Simulation summary

- FeNi₂Te₄ (C2/m): r2SCAN minimum optical phonon frequency ω_min at the Γ point (imaginary modes negative) 59.26 cm^-1
- Fe₃Ge (Fm3̄m), ε_biax = +2% in the (110) plane: PBEsol cell volume per atom 11.4 Å3/atom [lab value: unstrained Fe3Ge (P63/mmc): volume = 12.21 Å³/atom (diffraction)]
- ordered Cu₃In₀.₅Ga₀.₅ (P6̄m2): PET-MAD-S 1.6 (machine-learned potential) minimum optical phonon frequency ω_min at the Γ point (imaginary modes negative) 97.01 cm^-1
- W2IrPt (I4/mmm): OFR2 cell volume per atom 14.9 Å3/atom
- Sr₂CAs₂ClBr (Cm): LDA cell volume per atom 27.3 Å3/atom
- FrAgCu₂Se₂ (C2/m): PBEsol cell volume per atom 30.7 Å3/atom
- In₃Al₂P₄As (R3m): PET-MAD-S 1.6 (machine-learned potential) cell volume per atom 24.1 Å3/atom
- Hf₃Zn₂Ga (P4/mmm): PET-OMat-S (machine-learned potential) E_f -0.24 eV atom⁻¹
- V₄AlMo₃ (Fmmm): r2SCAN cell volume per atom 14.3 Å3/atom
- LiBGeO₄ (I4̄): RPA@r2SCAN E_f -2.32 eV atom⁻¹
- SrCoSi (P4/nmm): r2SCAN cell volume per atom 22.9 Å3/atom
- Fe₃Ga (Immm), +1% uniaxial strain parallel to [010]: LDA (VWN) magnetic moment 1.66 Bohr magnetons per atom